Calculated properties

Within r²SCAN, CuAgIn5Sn [No. 99] (external pressure of 0.5 GPa) is found to have an a-axis length of 3.181 Å, a lattice constant c of 17.82 Å, a crystallographic density Dx of 7.958 g/cc, a ⟨dNN⟩ of 2.987 Å, a shortest Cu–neighbor distance in the first coordination shell of 2.818 Å and a distance from copper to the furthest atom in its first coordination sphere of 2.819 Å.
Experiment gives unstrained Bi (native bismuth, R-3m) a density of 9.8 g/cm³. Experiment gives unstrained Bi (trigonal, R-3m) a = 4.55, c = 11.86 Å. rhombohedral Bi (biaxial ε∥ = -1.5%, (0001) plane) was studied in r²SCAN, where its a-axis length equals 4.466 Å, its lattice constant c equals 12.69 Å, its crystallographic density Dx equals 9.498 g/cc, its ⟨dNN⟩ equals 3.055 Å, its shortest Bi–neighbor distance in the first coordination shell equals 3.055 Å and its distance from bismuth to the furthest atom in its first coordination sphere equals 3.656 Å.
ordered Ge0.5Si0.5O2 [No. 7] (biaxial ε∥ = -1.5%, (001) plane) was studied in LDA, where its a-axis length equals 4.901 Å, its b lattice parameter equals 4.958 Å, its lattice constant c equals 8.506 Å, its crystallographic density Dx equals 3.236 g/cc, its ⟨dNN⟩ equals 1.640 Å and its shortest Si–neighbor distance in the first coordination shell equals 1.619 Å.
Within r²SCAN, HfPtSi2 [No. 26] (biaxial ε∥ = -2.4%, (010) plane) is found to have an a-axis length of 3.197 Å, a b lattice parameter of 6.848 Å, a lattice constant c of 5.892 Å, a crystallographic density Dx of 11.06 g/cc, a ⟨dNN⟩ of 2.529 Å and a shortest Pt–neighbor distance in the first coordination shell of 2.443 Å.
In the lab, unstrained BaTiO3 (perovskite, P4mm) shows a density of 6 g/cm³ (approximate). In the lab, unstrained BaTiO3 (tetragonal, P4mm) shows a = 3.992, c = 4.036 Å (bulk). Within GGA-PBEsol, tetragonal BaTiO3 [P4mm] (-1% uniaxial strain along [001]) is found to have an a-axis length of 3.977 Å, a lattice constant c of 4.029 Å, a crystallographic density Dx of 6.077 g/cc, a ⟨dNN⟩ of 2.094 Å, a shortest Ba–neighbor distance in the first coordination shell of 2.786 Å and a distance from barium to the furthest atom in its first coordination sphere of 2.876 Å.
Within GGA-PBEsol, BiScAl2O6 [No. 121] (external pressure of 2 GPa) is found to have an a-axis length of 5.177 Å, a lattice constant c of 7.440 Å, a crystallographic density Dx of 6.727 g/cc, a ⟨dNN⟩ of 1.964 Å, a shortest Al–neighbor distance in the first coordination shell of 1.860 Å and a distance from aluminum to the furthest atom in its first coordination sphere of 1.903 Å.
In experiments on unstrained Cu2HgSiTe4 (tetragonal, I-42m), a = 6.095 Å and the density is 6.5416 g/cm³ (calculated from X-ray cell). Within GGA-PBEsol, stannite Cu2HgSiTe4 [I-42m] (-2.4% biaxial strain in the (001) plane) is found to have an a-axis length of 5.955 Å, a lattice constant c of 12.12 Å, a crystallographic density Dx of 6.691 g/cc, a ⟨dNN⟩ of 2.563 Å, a shortest Hg–neighbor distance in the first coordination shell of 2.798 Å and a distance from mercury to the furthest atom in its first coordination sphere of 2.798 Å.
Within GGA-PBEsol, Ta2Nb2V2C5N [No. 6] is found to have an a-axis length of 5.036 Å, a b lattice parameter of 5.830 Å, a lattice constant c of 5.043 Å, a crystallographic density Dx of 9.199 g/cc, a ⟨dNN⟩ of 2.078 Å and an interaxial angle β in the conventional cell of 118.1 deg.
Within r²SCAN, Au2InGaO4 [C2/m] (-1% uniaxial strain along [001]) is found to have an a-axis length of 12.46 Å, a b lattice parameter of 3.162 Å, a lattice constant c of 5.440 Å, a crystallographic density Dx of 10.04 g/cc, a ⟨dNN⟩ of 2.036 Å and a shortest Ga–neighbor distance in the first coordination shell of 1.976 Å.
When TiC (Fm-3m) is measured, a = 4.32 Å and the density is 4.9 g/cm³ (fibre). cubic TiC was studied in GGA-PBEsol, where its a-axis length equals 4.293 Å, its crystallographic density Dx equals 5.025 g/cc and its ⟨dNN⟩ equals 2.147 Å.
As measured, In2Si2O7 (C2/m) has a = 6.626, b = 8.604, c = 4.707 Å (single crystal, 300 K, single-crystal X-ray diffraction, on the paper's own axes). As measured, unstrained In2Si2O7 (C2/m) has a density of 5112 kg/m³. Within GGA-PBEsol, In2Si2O7 [C2/m] (+1% biaxial strain in the (001) plane) is found to have an a-axis length of 6.700 Å, a b lattice parameter of 8.745 Å, a lattice constant c of 4.687 Å, a crystallographic density Dx of 4.938 g/cc, a ⟨dNN⟩ of 1.727 Å and a shortest In–neighbor distance in the first coordination shell of 2.132 Å.
Within GGA-PBEsol, LaEuP2O8 [I-4m2] (-2% biaxial strain in the (110) plane) is found to have an a-axis length of 7.158 Å, a lattice constant c of 6.091 Å, a crystallographic density Dx of 5.123 g/cc, a ⟨dNN⟩ of 1.694 Å, a shortest O–neighbor distance in the first coordination shell of 1.546 Å and a distance from oxygen to the furthest atom in its first coordination sphere of 1.550 Å.